We ran DFT (r2SCAN) on Y3InSe6 in R3 and found that its formation energy is -1.76 eV/atom.
When Bi24Sb2O41 in P222 is calculated with r²SCAN, of the electrons alone, at long wavelengths, the birefringence is 0.049 and the refractive index is 2.364.
We ran AMSET without the carriers' screening of phonons (r²SCAN's bands fitted to HSE06's, with spin-orbit coupling) on Sr3GeBr2 in Immm and found that its mobility of holes at 600 K by AMSET is 9 cm²/(V s), its peak power factor with holes at 600 K by AMSET is 5.3 μW/(cm K²), its Seebeck coefficient with 10¹⁹ holes per cm³ at 600 K by AMSET is 366 μV/K, its peak figure of merit with holes at 600 K for an assumed lattice is 0.22, its mobility of holes at 600 K by AMSET along the second-best axis is 2 cm²/(V s) and its rate at which polar phonons scatter holes in the pure crystal at 600 K is 332.8 per ps.
When SrRh2B2 in Fddd is calculated with DFT (r2SCAN), the bulk modulus is 152 GPa.
We ran r²SCAN+rVV10 on the (101) surface of CuMgAuSiTe4 in I-4 and found that its surface energy is 0.48 J/m2.
We ran DFT (r2SCAN) on Sc3As2Te in C2/m and found that its formation energy is -1.54 eV/atom.
When Ti4GeN2 in Cmcm is calculated with DFT-PBEsol, the bulk modulus is 204 GPa.
When Mn3Sn in Fm-3m is calculated with DFT (r2SCAN), the density is 7.20 g/cm³, the energy above competing phases is 39 meV/atom, the cohesive energy is 3.25 eV/atom and the states at Fermi level is 0.75 per eV per atom.
When GeAsSe in Pnna is calculated with r²SCAN+rVV10, the lattice thermal conductivity along a at 300 K by the Boltzmann equation in r2SCAN is 4.77 W/(m K), the lattice thermal conductivity along b at 300 K by the Boltzmann equation in r2SCAN is 5.24 W/(m K), the lattice thermal conductivity along c at 300 K by the Boltzmann equation in r2SCAN is 0.79 W/(m K), the free path beyond which half of the heat is carried at 300 K by the Boltzmann equation in r2SCAN is 46.9 nm, the mean lattice thermal conductivity with one isotope of each element at 300 K by the Boltzmann equation in r2SCAN is 3.72 W/(m K) and the share of the heat-carrying phonons' scattering that is by four-phonon collisions at 300 K by the Boltzmann equation in r2SCAN is 10.7 %.
We ran DFT (r2SCAN) on CdZn2Se3 in Cc and found that its formation energy is -0.81 eV/atom.
We ran DFT (r2SCAN) on NiVO4 in C2/c (temperature: 300) and found that its share of the heat-carrying phonons' scattering that is by four-phonon collisions at 300 K by the Boltzmann equation in r2SCAN is 3.3 % and its free path beyond which half of the heat is carried at 300 K by the Boltzmann equation in r2SCAN is 37.6 nm.
We ran DFT (r2SCAN) on langasite-type SNGS and found that its formation energy is -2.89 eV/atom.
We ran r²SCAN+rVV10 on NaInTe2 in Ibam (spin-restricted) and found that its density is 5.27 g/cm³ and its cohesive energy is 2.93 eV/atom.
We ran optB86b-vdW on Ge3Te4 in R-3m and found that its density is 6.30 g/cm³, its energy above competing phases is 26 meV/atom and its states at Fermi level is 0.63 per eV per atom.
We ran DFT-PBEsol on CuAs in P6_3/mmc and found that its logarithmic mean energy of the phonons that couple is 11.3 meV, its London penetration depth without defects is 33 nm, its coherence length without defects is 205 nm, its spread of the superconducting gap over the Fermi surface is 37 % and its product of λ and the phonons' mean square energy is 138 meV².
When FeZrSbO6 in P312 is calculated with DFT (r2SCAN), the largest atomic moment is 3.94 μB, the magnetisation is 0.00 T and the lead of parallel spins over the best other order is -6 meV per magnetic atom.
We ran r²SCANh on pyroxene-type BiGaO3 and found that its computed least direct gap is 3.16 eV, its computed band gap with spin-orbit coupling is 2.91 eV, its density is 7.85 g/cm³ and its energy above competing phases is 19 meV/atom.
We ran Meep, on r²SCAN+rVV10 with the gap of HSE06 on wurtzite gallium(III) arsenide and found that its efficiency of a flat lens's zone at 365 nm is 11.4 %.
We ran DFT (r2SCAN) on AgZn2InS4 in I-42m and found that its lattice thermal conductivity in its best direction at 300 K by the Boltzmann equation in r2SCAN is 3.96 W/(m K).
We ran DFT (r2SCAN) on CsTlPb in Imma and found that its formation energy is -0.16 eV/atom.
As measured, GeTe (Fm-3m) has a volume of 27.27 Å³/atom (diffraction). When gamma-germanium monotelluride is calculated with r²SCAN+rVV10, the volume is 26.7 Å³/atom.
When Ba3AlAs3 in Cmce is calculated with r²SCAN+rVV10, the formation energy is -1.29 eV/atom.
We ran DFT (r2SCAN) on Al2GeO4(OH)2 in C2/c and found that its bulk modulus is 129 GPa.
We ran a thermal average over PBEsol's bands (fitted to HSE06's) on spinel cadmium indium sulfide and found that its electrons' conductivity mass on HSE06's bands is 0.154 mₑ.